Simulation summary

[revTPSS] Ba₂FeTaO₆ in P4/mmm (remark: doubtful): formation energy from the elements = -2.61 eV/atom
[MACE-MPA-0 (machine-learned potential)] AgCuAl in P3m1: elastic constant C44 = 32.52 GPa
[PBE0@PBE] chalcopyrite AgGaSe₂ in I4̄2d, (110) face, 4.2 Å thick film: E_vac − E_CBM = 3.16 eV
[DFT (LDA)] ordered Hf₀.₂₅Ti₀.₇₅ in P4/mmm, (110) face, 6.4 Å thick film: WF = 3.47 eV
[HSE06@PBE] YInGa₄Al₂N₈ in Pm: calculated band gap = 2.63 eV
[DFT-r2SCAN] IrAl in P3m1, neutral Al vacancy (site 3 of 4), -3% biaxial (0001) strain, 32-atom supercell, Al-rich conditions (remark: doubtful: it includes the strain energy of another functional's geometry): formation energy = 1.63 eV
[PBE+D3(BJ)] gamma-InSe in R3m, sheet, 1 layer: ionization potential = 6.00 eV
[DFT-PBE] GaSe, neutral Se-on-Ga antisite in a sheet, simulation box of 36 atoms (remark: doubtful): WF = 5.12 eV
[DFT-PBEsol] cubic ReO3 in Pm-3m, neutral Re vacancy, 32-atom cell (remark: doubtful): N(E) within ~0.4 eV of E_F = 0.294 states/eV per atom
[DFT-PBE] ordered AlAs₀.₂Sb₀.₃P₀.₅ in Pm: hole effective mass (harmonic mean over directions) = 0.294 m_0
[optB88-vdW] Cu2ZnSnS4 in I-4, neutral Sn interstitial, 32-atom cell, from the pure elements (remark: doubtful: it includes the strain energy of another functional's geometry): formation energy = 2.37 eV
[DFT (LDA)] ordered Mg₀.₅Zn₀.₅Cl₂ in C2/m, two-dimensional crystal, N = 2 layers: E_vac − E_CBM = 3.84 eV
[DFT-PBE] BeBr₂ in P3₁21, Au replacing Be, substituted fraction x = 1/9: ΔE_sub = 3.15 eV
[r²SCAN+SOC] face-centered cubic Pd, (111) face, 17.9 Å thick film: WF = 5.23 eV [experimental value: work function 5.55 eV ((111) face)]
[DFT-PBE] ZnSnN₂ in R3m, (112̄0) face, 6.8 Å thick film: calculated band gap = 0.27 eV
[DFT-r2SCAN] SnSi₅Ge₆ in Pm: formation energy from the elements = 0.05 eV/atom